DFT results

NaRbTe (F-43m, No. 216) | DFT-PBEsol (remark: doubtful: two programs disagree under PBEsol) | transverse acoustic velocity v_T in polycrystalline form: 1.023 km/s | Debye temperature from elastic constants: 99.49 K
K2Li4PSb (Pmm2, No. 25) | DFT-PBEsol | transverse acoustic velocity v_T in polycrystalline form: 2.380 km/s | Debye temperature from elastic constants: 272.3 K
Fe6Pt4NiPd (I4/mmm, No. 139) | PET-OMat-S (machine-learned potential) | transverse acoustic velocity v_T in polycrystalline form: 2.541 km/s | Debye temperature from elastic constants: 353.3 K
Pd2P4SO11 (P2, No. 3) | DFT-PBEsol | transverse acoustic velocity v_T in polycrystalline form: 2.316 km/s | Debye temperature from elastic constants: 313.4 K
MgAs2P2 (P21/c, No. 14) | PET-MAD-S 1.6+D3(BJ) (machine-learned potential) | transverse acoustic velocity v_T in polycrystalline form: 3.123 km/s | Debye temperature from elastic constants: 375.8 K
MgTiO3 (C2/m) | DFT-PBEsol | transverse acoustic velocity v_T in polycrystalline form: 4.028 km/s | Debye temperature from elastic constants: 593.6 K; vs expt.: MgTiO3 (R-3): Debye temperature = 687 K (from elastic constants, from the density and sound velocities measured by Liebermann); MgTiO3 (ilmenite structure, R-3): transverse speed of sound = 4.49 km/s (polycrystal)
Cu4Ag4Ge (I4/mmm) | DFT-PBEsol | transverse acoustic velocity v_T in polycrystalline form: 1.736 km/s | Debye temperature from elastic constants: 240.4 K
Ba6Sr2MgCa3 (Imm2, No. 44) | DFT (r2SCAN) | transverse acoustic velocity v_T in polycrystalline form: 1.448 km/s | Debye temperature from elastic constants: 128.0 K
In2GaAl2N5 (I-4m2) | DFT-PBEsol | transverse acoustic velocity v_T in polycrystalline form: 3.802 km/s | Debye temperature from elastic constants: 544.5 K
InAl2NP2 (Imm2, No. 44) | DFT-PBEsol | transverse acoustic velocity v_T in polycrystalline form: 3.625 km/s | Debye temperature from elastic constants: 457.9 K
NbWMo3 (Cmcm) | hybrid DFT (HSE06) | transverse acoustic velocity v_T in polycrystalline form: 3.395 km/s | Debye temperature from elastic constants: 448.4 K
Zr3TiZn2N2 (Pm) | PET-OMat-S (machine-learned potential) | transverse acoustic velocity v_T in polycrystalline form: 3.330 km/s | Debye temperature from elastic constants: 441.6 K
TiIrPtCo (Pmmm) | hybrid DFT (HSE06) | transverse acoustic velocity v_T in polycrystalline form: 3.385 km/s | Debye temperature from elastic constants: 470.9 K
BeZnTeS (Cm, No. 8) | PET-OMAD-S (machine-learned potential) | transverse acoustic velocity v_T in polycrystalline form: 2.776 km/s | Debye temperature from elastic constants: 336.5 K
B33 HfNi | DFT-PBEsol | transverse acoustic velocity v_T in polycrystalline form: 1.651 km/s | Debye temperature from elastic constants: 222.6 K
GaAlPN (Pmm2, No. 25) | DFT (r2SCAN) | transverse acoustic velocity v_T in polycrystalline form: 4.365 km/s | Debye temperature from elastic constants: 583.9 K
Sr2Mg4Bi3Sb (Amm2, No. 38) | PET-OMAD-S (machine-learned potential) | transverse acoustic velocity v_T in polycrystalline form: 1.245 km/s | Debye temperature from elastic constants: 135.1 K
Ir2Rh2Cu (Cm, No. 8) | DFT-PBEsol | transverse acoustic velocity v_T in polycrystalline form: 3.081 km/s | Debye temperature from elastic constants: 430.9 K
Sr4Au4Bi3Sb (P-43m, No. 215) | MACE-MPA-0 (machine-learned potential) | transverse acoustic velocity v_T in polycrystalline form: 1.255 km/s | Debye temperature from elastic constants: 134.5 K
CdBiS2I (C2/m, No. 12) | DFT-PBEsol | transverse acoustic velocity v_T in polycrystalline form: 1.720 km/s | Debye temperature from elastic constants: 192.9 K
GaAl2B2N5 (R3m) | DFT-PBEsol | transverse acoustic velocity v_T in polycrystalline form: 5.363 km/s | Debye temperature from elastic constants: 862.8 K
Rh4SbAs3Se4 (R3) | SevenNet-l3i5+D3(BJ) (machine-learned potential) | transverse acoustic velocity v_T in polycrystalline form: 2.344 km/s | Debye temperature from elastic constants: 299.2 K
InVO2 (R-3m) | hybrid DFT (HSE06) | transverse acoustic velocity v_T in polycrystalline form: 2.756 km/s | Debye temperature from elastic constants: 393.4 K
Sr4Sb3AsH4 (Cm, No. 8) | DFT-PBEsol | transverse acoustic velocity v_T in polycrystalline form: 1.912 km/s | Debye temperature from elastic constants: 219.4 K
Ca5As5P3 (Cm) | PET-OMAD-S+D3(BJ) (machine-learned potential) | transverse acoustic velocity v_T in polycrystalline form: 3.163 km/s | Debye temperature from elastic constants: 370.2 K
Al4Ga2Sb5As (R3) | MACE-MPA-0 (machine-learned potential) | transverse acoustic velocity v_T in polycrystalline form: 2.413 km/s | Debye temperature from elastic constants: 261.9 K
ordered In0.2Al0.8Sb (I-4, No. 82) | DFT-PBEsol | transverse acoustic velocity v_T in polycrystalline form: 2.433 km/s | Debye temperature from elastic constants: 258.8 K
Cr2Ni3Pt3 (Fmmm, No. 69) | MACE-MPA-0 (machine-learned potential) | transverse acoustic velocity v_T in polycrystalline form: 2.789 km/s | Debye temperature from elastic constants: 389.5 K
KAsS2 (P-3m1, No. 164) | DFT-PBEsol | transverse acoustic velocity v_T in polycrystalline form: 2.982 km/s | Debye temperature from elastic constants: 349.0 K
ordered Si0.5Sn0.5 (I212121, No. 24) | DFT-PBEsol | transverse acoustic velocity v_T in polycrystalline form: 2.838 km/s | Debye temperature from elastic constants: 314.4 K
Cu2HgBrCl2I (P1, No. 1) | PET-OMAD-S (machine-learned potential) | transverse acoustic velocity v_T in polycrystalline form: 1.180 km/s | Debye temperature from elastic constants: 132.2 K
Y2Mn3RuSi4 (C222, No. 21) | MACE-MPA-0 (machine-learned potential) | transverse acoustic velocity v_T in polycrystalline form: 3.373 km/s | Debye temperature from elastic constants: 441.4 K